Computed values

Calculations on AgNa2Cl3 (space group I4/mmm) with DFT-PBEsol yield a V/N of 21.2 Å³/atom.
Calculations on WMoNb8 (space group P-1) with DFT-HSE06 yield a mean density of states in a window of roughly ±0.4 eV centred on E_F of 0.940 states/eV per atom and a formation energy referenced to the I4/m phases of Nb4Mo and Nb4W of 1.014 meV/atom.
With DFT-HSE06, we obtain for Cu2CdSiSTe3 (space group Cm) a unit-cell edge length a of 8.437 Å, a unit cell dimension b of 8.523 Å, a unit cell dimension c of 7.053 Å, a ρ_calc of 5.485 g cm⁻³, a mean nearest-neighbour (NN) spacing of 2.400 Å and a cell angle beta (conventional cell) of 125.4 °.
With DFT-HSE06, we obtain for Hf2SnTiO8 (space group Cmm2) a theoretical direct gap E_g,dir of 4.117 eV.
Calculations on MoTi4S5Se5 (space group P3m1) with rVV10 yield a formation energy from the elements of -1.11 eV/atom.
Calculations on Pt2PdTeS4Se (space group P1) with rVV10 yield a mean density of states in a window of roughly ±0.2 eV centred on E_F of 0.285 states/eV per atom.
Calculations on Ga5InP4As2 (space group P1) with DFT-r2SCAN yield a hole effective mass m_h* harmonically averaged over directions of 0.187 m₀.
With DFT-HSE06, we obtain for KTlI2 (space group R3m) a theoretical band-gap energy of 3.61 eV.
Calculations on bismuth niobate (space group Pbcn) with PET-OMat-S (machine-learned potential) yield a V/N of 14.7 Å³/atom. Experimentally, BiNbO4 (P-1) has a volume of 13.55 Å³/atom (diffraction).
Calculations on zirconium tungstate (space group P-3m1) with DFT (LDA) yield a hole effective mass m_h* harmonically averaged over directions of 4.594 m₀.
With PET-OMAD-S+D3(BJ) (machine-learned potential), we obtain for Hg2Ag2P2Se5S3 (space group P1) a V/N of 21.6 Å³/atom.
Calculations on TaSiC2 (space group P63mc) with SevenNet-l3i5 (machine-learned potential) yield a C44 of 43.55 GPa, a ν (Hill average) of 0.337, an aggregate compressional wave velocity V_P of 5.919 km/s, a S-wave velocity of the polycrystalline material of 2.938 km/s and a θ_D from the mean sound velocity of 423.5 K.
Calculations on Zn2CdMgO4 (space group Cmmm) with SevenNet-0 (machine-learned potential) yield a V/N of 10.9 Å³/atom.
With TM, we obtain for ZrNbMo2N4 (space group Pmm2) (remark: doubtful: it includes the strain energy of another functional's geometry) a formation energy from the elements of -0.97 eV/atom.
With PET-OMAD-S (machine-learned potential), we obtain for Ta5Sc (space group Cmmm) a formation energy from the elements of 0.11 eV/atom.
With DFT-HSE06, we obtain for SnIn2S (space group I-42d) (-0.75% biaxial strain in the (001) plane) an E_strained − E_unstrained of 0.756 meV/atom and a direction-averaged in-plane stress σ_ip (positive for tension) of -0.492 GPa.
Calculations on zinc-blende beryllium sulfide (-0.75% biaxial strain in the (110) plane) with TPSS yield a theoretical band-gap energy of 3.19 eV. When unstrained BeS (F-43m) is measured, the band gap is 5.5 eV.
With vdW-DF-C09, we obtain for MgCa2S3 (space group P-3m1) a formation energy from the elements of -2.27 eV/atom.
Calculations on Sr4SSe3 (space group P4/mmm) with r2SCAN+D3(BJ) (remark: doubtful) yield an electron band mass of 0.39 m₀.
With r2SCAN+D3(BJ), we obtain for K3CsCl4 (space group Cmmm) a static dielectric constant κ of 5.1.
With DFT-r2SCAN, we obtain for Al2InP3 (space group Imm2) a distance from Al to its farthest first-shell neighbor of 2.385 Å.
With PET-OMAD-S (machine-learned potential), we obtain for InMg2NaSeS3 (space group Cm) a S-wave velocity of the polycrystalline material of 2.003 km/s and a θ_D from the mean sound velocity of 229.4 K.
With DFT-r2SCAN, we obtain for SrV2O6 (space group C2/m) a static dielectric constant κ of 21.9.
Calculations on GaInO3 (space group R3c) with DFT-PBEsol (remark: without LO-TO splitting) yield a top zone-centre optical mode of 632 1/cm.